Calculated properties

Within r2SCAN+rVV10, Mn3VS4 in Pm-3m is found to have a bulk modulus B_0 of 89 GPa.
Cu3CdO4 in Pm-3n was studied in r2SCAN+U, where its bulk modulus B_0 equals 177 GPa.
In experiments on BP (F-43m), the bulk modulus is 173 GPa (zinc blende, elastic measurements). zinc-blende BP was studied in r2SCAN, where its bulk modulus B_0 equals 169 GPa.
Measurements on MgGa2O4 (spinel, Fd-3m) find a bulk modulus of 192 GPa (single crystal, 298 K, derived from measured elastic stiffnesses). Within r2SCAN, MgGa2O4 in P213 is found to have a bulk modulus B_0 of 187 GPa.